Computed values

compound	space group	system	method	remark	result	experiment
Ag<sub>6</sub>LaBa<sub>2</sub>	P6/mmm, hexagonal	-	DFT (PBEsol)	-	elastic modulus C<sub>33</sub> 42.93 GPa; elastic modulus C<sub>44</sub> 19.03 GPa; polycrystalline Poisson's ratio ν (Hill average) 0.335; polycrystalline P-wave velocity 3.020 km s⁻¹; v<sub>t</sub> (polycrystal) 1.504 km s⁻¹; Debye temperature from elastic constants 168.8 K	-
AgPd<sub>2</sub>Sr<sub>2</sub>	P4/mbm, tetragonal	Pt dopant on a Pd site, 1 of 12 replaced	DFT (r2SCAN)	-	mean density of states in a window of roughly ±0.4 eV centred on E<sub>F</sub> 0.420 states/eV per atom	-
Sn2Te	P21/m	-	r2SCAN+rVV10	-	cell volume per atom 36.2 Å³ per atom	-
HgCu<sub>2</sub>GeSSe<sub>3</sub>	Cm, monoclinic	(010) slab, d<sub>slab</sub> = 4.0 Å	DFT (r2SCAN)	-	ionization energy 5.86 eV	-
strontium zirconium trioxide (SrZrO<sub>3</sub>)	C2/c, monoclinic	-	r2SCAN+D3(BJ)	-	cell volume per atom 15.4 Å³ per atom	SrZrO3 (Pnma): volume = 13.79 Å³/atom (diffraction)
CdHfF6	Fm-3m	(001) surface, 4.2 Å film	optPBE-vdW	-	calculated bandgap energy 4.11 eV	-
GaCoTi<sub>2</sub>	P4/mmm, tetragonal	(110) slab, d<sub>slab</sub> = 5.9 Å	DFT (r2SCAN)	-	calculated bandgap energy 0.00 eV	-
Mg3La3Pt2Pd	P-62m	(10-10) surface, 6.6 Å film	PET-MAD-S 1.6 (machine-learned potential)	-	surface formation energy 1.09 J m-2	-
SnCa<sub>2</sub>Te<sub>3</sub>	P-3m1, trigonal	(11-20) slab, d<sub>slab</sub> = 13.4 Å	HISS	-	electron affinity (EA) 2.87 eV	-
AgNiSe<sub>3</sub>	-	(010)-oriented film, ~12 Å thick, indexed on the ordered crystal's axes	DFT (PBEsol)	-	unit-cell edge length a 5.791 Å; cell length b 6.601 Å; ⟨d<sub>NN</sub>⟩ 2.386 Å; thickness t measured between outermost atomic centres 10.29 Å	-
cesium tetrafluoroarsenite (CsAsF<sub>4</sub>)	C2, monoclinic	-	WC	-	calculated bandgap energy 4.53 eV	-
AgSr<sub>8</sub>	I4/mmm, tetragonal	(001) slab, d<sub>slab</sub> = 6.6 Å	hybrid DFT (HSE06)	doubtful: it includes the strain energy of another functional's geometry	surface formation energy 0.33 J m-2	-
Co<sub>4</sub>RhTa	F-43m, cubic	Mo dopant on a Ta site, 1 of 4 replaced	DFT (r2SCAN)	doubtful	mean density of states in a window of roughly ±0.4 eV centred on E<sub>F</sub> 0.982 states/eV per atom; degree of spin polarisation around E<sub>F</sub> -58.12 %; net magnetic moment of the simulation cell (spin only) 28.3 μ_B; maximum site-projected spin moment 1.901 μ_B	-
reidite (zirconium(IV) silicate)	I4<sub>1</sub>/a, tetragonal	S dopant on an O site, 1 of 16 replaced	DFT (r2SCAN)	-	calculated largest gap near E<sub>F</sub> 3.335 eV; calculated energy gap between occupied and unoccupied states 3.335 eV	undoped ZrSiO4 (amorphous): band gap = 6.0 eV
CdK<sub>2</sub>Cl<sub>4</sub>	C2/m, monoclinic	(100) slab, d<sub>slab</sub> = 17.2 Å	DFT (LDA)	-	electron affinity (EA) 2.91 eV	-
EuI2	P21/c	-	hybrid DFT (HSE06)	-	magnetic moment per atom 2.33 Bohr magnetons per atom	-
LaKGeSe<sub>4</sub>	P2<sub>1</sub>, monoclinic	neutral Ge-on-Se antisite defect (site 1 of 4), 28-atom host supercell, chemical potentials taken from the elemental phases	DFT (r2SCAN)	-	defect formation enthalpy ΔH<sub>f</sub> 3.27 eV	-
GdKTe<sub>4</sub>	P4/nbm, tetragonal	(100) slab, d<sub>slab</sub> = 6.7 Å	PBEsol+SOC	-	maximum site-projected spin moment 6.729 μ_B; maximum on-site orbital magnetic moment (absolute value) 0.109 μ_B	-
P4N6O	Pnnm	(010) surface, 6.9 Å film	HISS	-	calculated E<sub>g</sub> (direct) 4.697 eV	-
VNbO4	I41/a	-	WC	-	magnetic moment per atom 0.33 Bohr magnetons per atom	-
In2GaN3	P-4m2	neutral In vacancy (site 2 of 3), 48-atom cell	DFT (r2SCAN)	-	calculated energy gap between occupied and unoccupied states 0.145 eV	-
hexagonal perovskite Nb<sub>4</sub>Ba<sub>5</sub>O<sub>15</sub>	-	Ta dopant on a Nb site (3-fold site), 1 of 4 replaced	MACE-MPA-0 (machine-learned potential)	-	ΔE<sub>sub</sub> -0.94 eV	-
In<sub>2</sub>La<sub>6</sub>N	-	(111)-oriented film, thickness ≈ 12 Å, indices referred to the ordered cell, Fe substituted for the outermost In	DFT (PBEsol)	-	calculated bandgap energy 0.00 eV	-
Pd<sub>12</sub>W	Im-3, cubic	-	DFT (PBEsol)	-	cell volume per atom 15.1 Å³ per atom	-